Crystal, Symmetry, Case, expt., Functional, Remark, Result
moganite (SiO2), C2/c, -, "volume 12.67 Å³/atom (298 K, diffraction)", r2SCAN meta-GGA, -, average volume per atom 12.7 Å³ per atom
ZnAlBO4, I-4, at 4 GPa, -, HSE06 hybrid DFT, -, calculated band gap 6.17 eV
wurtzite CdS, #186, +2% uniaxial strain along [0001], "CdS (F-43m): highest zone-centre phonon 246 cm⁻¹ (film, 4.1 nm, 100 K, in situ resonant Raman)", AM05, without LO-TO splitting, highest optical phonon frequency at Γ 287 cm^-1
tetragonal Ni2Ag2AsP, #99, -, -, DFT (PBEsol), -, DOS within ~0.2 eV of EF 0.692 states/eV per atom; elastic constant C11 162.3 GPa; elastic constant C12 99.67 GPa; elastic constant C13 108.4 GPa; elastic constant C33 190.1 GPa; elastic constant C44 -8.03 GPa
rhombohedral Mo2Zr2C3, #166, -, -, DFT (PBEsol), -, formation enthalpy -0.59 eV/atom
Ba2RuRhGe2, P-4m2, -0.5% uniaxial strain along [100], -, DFT (PBEsol), -, c 8.340 Å; ρ_calc 6.771 g/cm3; nearest-neighbor distance averaged over all atoms 2.744 Å; shortest Ru–neighbor distance in the first coordination shell 2.460 Å; d_max from Ru to its first coordination shell 2.467 Å; avg. transverse strain εT 0.280 %
cubic Sr3GeO5, #215, at 10 GPa, -, rigid-ion Morse (force field), -, average volume per atom 15.6 Å³ per atom
TiTaNi, Fmmm, -, -, r2SCAN meta-GGA, -, calculated band gap 0.00 eV
orthorhombic NiPrC2, #38, -, -, HSE06 hybrid DFT, -, calculated band gap 0.00 eV
In4AlAs5, I-4, -, -, DFT (PBEsol), -, compression modulus 58 GPa
rhombohedral In2Pt3Te2, #166, -, -, SevenNet-0 (machine-learned potential), -, formation enthalpy -0.40 eV/atom
tetragonal Ga2Ni5Fe, #139, -, -, DFT (PBEsol), -, formation enthalpy -0.26 eV/atom
monoclinic Cd2Ge2AsP3, #5, -, -, HSE06 hybrid DFT, -, frequency of the lowest Γ-point optical mode (negative values denote imaginary frequencies) 61.37 cm^-1
monoclinic V2WTaC4, #10, -, -, DFT-LDA, -, DOS within ~0.2 eV of EF 0.452 states/eV per atom
Li2PbGeS4, I-42m, +1.2% uniaxial strain along [001], -, r2SCAN meta-GGA, without LO-TO splitting, highest optical phonon frequency at Γ 390 cm^-1
trigonal HgB2C8N8, #164, +1.5% biaxial strain in the (0001) plane, -, HSE06+D3, -, perpendicular strain ε⊥ along the (0001) normal -0.921 %
Au3Zn, P-6m2, -, Au3Zn (Cmce): volume 16.26 Å³/atom (diffraction), optB88-vdW, -, average volume per atom 17.0 Å³ per atom
Zn7Se2Te5, R3m, -, -, PBEsol0+SOC, -, average volume per atom 26.3 Å³ per atom
Rb2InScS4, P2/m, on the lattice of Rb2YScS4, -, r2SCAN+D3(BJ)-ATM, without LO-TO splitting, highest optical phonon frequency at Γ 293 cm^-1
AlPOS3, P1, -, -, MACE-MPA-0 (machine-learned potential), -, Hill shear modulus 16.83 GPa; Young's modulus (Voigt–Reuss–Hill average) 40.81 GPa; VRH Poisson's ratio 0.212; longitudinal wave velocity of the polycrystalline aggregate 4.608 km/s; vt (polycrystal) 2.785 km/s; Debye temperature (elastic) 328.6 K
hexagonal AuNaF2, #194, on the lattice of NaAgF2, -, r2SCAN meta-GGA, -, nearest-neighbor distance averaged over all atoms 2.294 Å; average of the 6 shortest interatomic distances from the Au site 2.533 Å
OsHBr6, C2/m, -, -, r2SCAN+D3(BJ), -, formation enthalpy -0.42 eV/atom
tetragonal Fe2BaSbAs, #107, -, -, PBEsol+SOC, -, DOS within ~0.2 eV of EF 0.775 states/eV per atom
orthorhombic Zr2HfY, #65, -, -, WC, -, DOS within ~0.2 eV of EF 1.448 states/eV per atom; mean Fermi velocity ⟨vF⟩ 3.939 10⁵ m/s